At the r2SCAN meta-GGA level, rock salt lithium bromide in No. 225 shows a volume of 21 Å³ per atom. Experimentally, it has a volume of 20.81 Å³/atom (diffraction).
According to MACE-MPA-0 (machine-learned potential), HfZr3S8 in R-3m has a bulk modulus of 84 GPa.
According to PBE0, Cs2LiBiCl6 in No. 225 (at 4 GPa) has a computed band gap of 5.2 eV.
At the PBE+U level, FeGa2P3O12 in No. 5 shows a volume of 14 Å³ per atom.
According to DFT (PBEsol), ordered K0.5Na0.5AlTe2 in No. 97 (+1.5% uniaxial strain along [001]) has an energy relative to the unstrained cell of 1.352 meV/atom and a uniaxial stress, positive in tension of 0.976 GPa.
According to MACE-MPA-0 (machine-learned potential), ZnSnCl6 in No. 148 has an energy of formation of -1.0 eV per atom.
According to rigid-ion Morse (force field), ordered Zr0.5Ti0.5O2 in No. 65 (+3% shear strain between [100] and [010]) has a lowest optical phonon at the zone centre (negative if imaginary) of 180.3 cm⁻¹.
According to MACE-MPA-0 (machine-learned potential), cesium germanium iodide in No. 127 has an energy of formation of -1.0 eV per atom.
At the r2SCAN meta-GGA level, CdIn4As4S in R3m (+1.5% biaxial strain in the (10-10) plane, other dimensions held) shows an energy relative to the unstrained cell of 4.961 meV/atom and a mean in-plane stress, positive in tension of 1.902 GPa.
According to DFT-LDA, Fe3GaO6 in No. 146 (+0.5% biaxial strain in the (0001) plane) has a largest spin moment on one atom of 3.643 μB.
At the DFT (PBE) level, cubic barium chloride in No. 225 (remark: doubtful: it includes the strain energy of another functional's geometry) shows an energy relative to the Pnma structure of -27.05 meV/atom.
According to r2SCAN meta-GGA, antifluorite magnesium germanide in No. 225 has an energy of formation of -0.3 eV per atom. Experiment gives it a formation enthalpy of -120 kJ/mol (most negative of the published measurements).
At the DFT (PBEsol) level, hexagonal divanadium nitride shows a lattice constant a of 4.866 Å, a lattice constant c of 4.510 Å, a density of 6.245 g/cm³, a mean distance to the nearest neighbour of 1.977 Å, a shortest distance from N to its first shell of neighbours of 1.977 Å and a longest distance from N to its first shell of neighbours of 1.979 Å. In the lab, it shows a = 4.91, c = 4.55 Å (β, hexagonal, beta phase, range VN0.37 to VN0.493) and a density of 5.99 g/cm³.
At the DFT (PBE) level, a sheet of Au3Ga3S2Se4 (remark: doubtful: it includes the strain energy of another functional's geometry) shows an energy of formation of -0.1 eV per atom.
At the DFT (PBE) level, SbVAs2Br2 in No. 187 shows a net moment of 0.1 μB per atom.
According to r2SCAN meta-GGA, HfNbC2 in No. 123 has an elastic Debye temperature of 654.6 K.
According to DFT (PBE), cubic perovskite CdTiO3 in Pm-3m has a density of states within about 0.2 eV of the Fermi level of 0.021 states/eV per atom.
At the DFT (PBEsol) level, Zr2Fe3Ga in P63/mmc (+2.4% biaxial strain in the (10-10) plane) shows a net moment of 0.6 μB per atom.
According to MACE-MPA-0+D3(BJ) (machine-learned potential), In3GaO6 in R3 has a volume of 12 Å³ per atom.
At the DFT (PBEsol) level, In2AsF in P4/nmm shows a computed band gap of 0.0 eV.
According to SevenNet-0 (machine-learned potential), Ag3AsO3 in No. 161 (+2% biaxial strain in the (0001) plane) has a volume of 15 Å³ per atom.
At the PBE+D3(BJ) level, tetradymite-type Sb2SeTe2 (-0.8% biaxial strain in the (0001) plane) shows a lattice constant a of 4.158 Å, a lattice constant c of 29.48 Å, a density of 6.519 g/cm³, a mean distance to the nearest neighbour of 2.981 Å, a shortest distance from Te to its first shell of neighbours of 2.978 Å and a longest distance from Te to its first shell of neighbours of 2.978 Å. As measured, unstrained Sb2SeTe2 (tetradymite type, R-3m) has a = 4.188, c = 29.937 Å.
At the optB88-vdW level, PtSTe in No. 160 shows a density of states within about 0.2 eV of the Fermi level of 0.878 states/eV per atom and a mean Fermi velocity of 3.285 10⁵ m/s.
At the DFT (PBEsol) level, copper silver selenide in No. 63 (+3.6% shear strain between [001] and [100]) (remark: without LO-TO splitting) shows a top optical phonon of 231 cm⁻¹.